Simulation summary

compound	symmetry	case	expt.	method	remark	result
PdAuSn8	C222	+3% uniaxial strain parallel to [010]	-	MACE-MPA-0 (machine-learned potential)	-	average volume per atom 25.6 Å³/atom
CdMgTe2	P3m1	-	-	DFT-PBEsol	-	average volume per atom 33.9 Å³/atom
GaAlN2	P3m1	+1.6% biaxial strain in the (0001) plane	-	HSE06@PBE	-	calculated bandgap 3.82 eV
AgKTa2S6	Cmmm	-	-	DFT-r2SCAN	-	E_form -0.86 eV/atom
scandium niobate	P-4m2	using the AlNbO4 cell parameters	unstrained ScNbO4 (monoclinic wolframite-type, P2/c): band gap 4.8 eV (powder, UV-vis diffuse reflectance)	TASK	-	calculated minimum vertical band gap 3.036 eV
YScIn2N4	Cm	biaxially strained by +2% in the (100) plane	-	DFT-r2SCAN	-	lattice parameter a 10.89 angstrom; unit cell dimension b 3.394 angstrom; lattice parameter c 5.825 angstrom; volumetric mass density 6.562 g/cc; avg. NN distance rNN 2.311 angstrom; min. N–1NN distance 2.231 angstrom
AgAuBi2	Immm	-	-	DFT-PBE	-	lowest optical-branch frequency at the BZ center (negative for an imaginary mode) 23.86 cm^-1
PbBi2TiO6	Pmm2	-	-	DFT-HSE06	-	calculated bandgap 2.61 eV
Mn2FePtPd4	Pmm2	-	-	DFT-PBE	not the ground state; doubtful: it includes the strain energy of another functional's geometry	E_form -0.19 eV/atom
Ti2Mo2CN	Imm2	biaxially strained by -1.6% in the (100) plane	-	DFT-PBEsol	-	lattice parameter a 4.219 angstrom; unit cell dimension b 4.134 angstrom; lattice parameter c 8.233 angstrom; volumetric mass density 7.255 g/cc; avg. NN distance rNN 2.016 angstrom; min. N–1NN distance 1.976 angstrom
NbTaSi2	Amm2	-	-	PET-OMAD-S (machine-learned potential)	without LO-TO splitting	ω_max(Γ) 415 cm^-1
NaIn2	I4/mmm	-	-	PW91	-	average volume per atom 27.2 Å³/atom